Calculated properties

POBr₂F in Pnma, #62 by HSE06+D3 => mean atomic volume 25.5 A^3/atom
Zn₄NiZr(001) surface in Cmcm, #63, spin-unpolarized by r²SCAN => E_vac − E_F 3.94 eV
V₃C(021) surface in Cmcm, #63 by r²SCAN => surface energy per unit area 2.81 J/m²
Ga₅CoGd(100) surface in P4/mmm, #123 by r²SCAN => surface energy per unit area 1.30 J/m²
Cs₂NaCO₃F in C2, #5 by r²SCAN => mean atomic volume 19.0 A^3/atom
Li₂CN₂ in I4/mmm, #139 by diffusion Monte Carlo on cohesion (with LDA's fixed nodes, against r2SCAN+rVV10) => DMC correction to E_coh -0.06 eV/atom
V₃Ca₂O₈ in C2/m, #12 by HSE06 (remark: the magnetic order is undecided) => maximum local magnetic moment 0.79 μ_B, saturation magnetic polarisation J_s 0.22 T, FM stabilisation energy against the most favourable competing order 0.0 meV per magnetic atom
Be2TeSe in P-4m2 by derived from diffusion Monte Carlo on cohesion (with LDA's fixed nodes) and from the RPA on formation and cohesion (on r2SCAN's orbitals) => RPA underbinding in the cohesive energy 0.14 eV/atom
Co₇Ti(0001) surface in P6̄m2, #187 by r²SCAN => surface energy per unit area 2.07 J/m²
Cr3Si-type PtTi₃(110) surface by r²SCAN => E_vac − E_F 3.59 eV
V₂InO₅ in Cmcm, #63 by r2SCAN+U => formation enthalpy -2.28 eV/atom
AcOF in F4̄3m, #216 by HSE06 => theoretical band gap 5.77 eV
VZr₁₅O₃₂ in P1, #1 by r2SCAN+DMFT on the frontier bands at 600 K, paramagnetic => paramagnetic band gap from DMFT on the frontier bands 2.69 eV, lasting local magnetic moment from dynamical mean-field theory for the frontier bands 1 μ_B
Sr3Fe2O5 in Immm by the RPA on the spins' coupling (on r2SCAN+U's orbitals) => RPA ferromagnetic stabilization energy -109 meV per magnetic atom
In₅RbS₈ in C2/m, #12 by HSE06 => Young's modulus calculated with HSE06 46 GPa, shear modulus 18 GPa, incompressibility 40 GPa, modulus of rigidity for the most compliant shear plane and direction 9.8 GPa, minimum Poisson's ratio ν_min 0.062
HfTaRe in Imma by r²SCAN => bulk modulus B 219 GPa
Zr3SnO8 in P1 by G0W0 with spin-orbit coupling => theoretical band gap 5.50 eV
schreibersite (Fe₃P) by r2SCAN+DMFT at 600 K with a fixed double counting => spectral weight on magnetic ions normalised to the total at the poorer edge of the DMFT energy gap, assigned 0 if there is no gap or a broad band sets it 0.00 %, site-averaged persistent magnetic moment μ_Fe in DMFT 1.06 μ_B
Ti3CO in C2/c by r²SCAN => formation enthalpy -1.57 eV/atom
PtSi₃P₂ in P1, #1 by derived from DFT (r2SCAN) => starting DFT (r2SCAN) gap for G0W0 0.71 eV
Be₈Ru₃Ti in P3m1, #156 by the RPA on formation and cohesion (on r2SCAN's orbitals) => E_coh (RPA) 4.58 eV/atom
Ga₂Sr₃O₆ in R3̄, #148 by r2SCAN0 => theoretical band gap 5.57 eV
AlGaCu₂S₄ in I4̄, #82 by r²SCAN => theoretical density 3.95 g cm⁻³, E_hull (compound itself excluded from the hull) 1 meV atom⁻¹
NaTiSe2 in R-3m by r²SCAN => theoretical density 4.48 g cm⁻³, E_hull (compound itself excluded from the hull) -34 meV atom⁻¹, energy of cohesion 4.10 eV/atom, electronic density of states at the Fermi level N(E_F) 0.29 per eV per atom
Ni2Mo3O8 in P63mc by r2SCAN+U (remark: the magnetic order is undecided) => maximum local magnetic moment 1.70 μ_B, saturation magnetic polarisation J_s 0.33 T, FM stabilisation energy against the most favourable competing order -1 meV per magnetic atom; vs experiment: ordered moment = 1.1 μB (hexagonal, polar honeycomb M2Mo3O8 type, single crystal, for Ni, 2 K, single-crystal neutron diffraction)
VTiGeC in P6₃mc, #186 by r²SCAN => average energy of the filled V d states -2.62 eV
Cs2Hg3I8 in Cm by HSE06 => theoretical band gap 2.70 eV
clinopyroxene CoCaSi₂O₆ by r2SCAN+U => theoretical minimum vertical gap between the valence and conduction bands 3.66 eV
half-Heusler IrZrSb(111) surface by r²SCAN (remark: may be polar) => surface energy per unit area 1.79 J/m²
Ni₉Na₅O₁₆ in P2/m, #10 by r²SCAN => bulk modulus B 138 GPa
Zn₃Co in P6₃/mmc, #194 by r²SCAN => magnetic moment 0.00 μB/atom
Cu₂CaO₄ in I4₁/a, #88, element: Li by r²SCAN => theoretical E_g (Li-filled) 2.03 eV